| formula | space group | system | measured | functional | volume [Å³ per atom] |
|---|---|---|---|---|---|
| α-CsPbI3 | Pm-3m, No. 221 | - | CsPbI3 (Pnma): volume 44.39 Å³/atom (293 K, diffraction) | PBEsol+D3(BJ) | 47 |
| PbHfO3 | Amm2, No. 38 | biaxially strained by +1.2% in the (100) plane | unstrained PbHfO3 (Pbam): volume 13.97 Å³/atom (diffraction) | DFT (r2SCAN) | 14 |
| Pb2HfRuO6 | P4/mmm | at 3 GPa | - | DFT-PBE | 13 |
| NiAl | R-3m, No. 166 | uniaxially strained by +1.6% along [1-100] | unstrained NiAl (Pm-3m): volume 11.96 Å³/atom (diffraction) | DFT-PBEsol | 12 |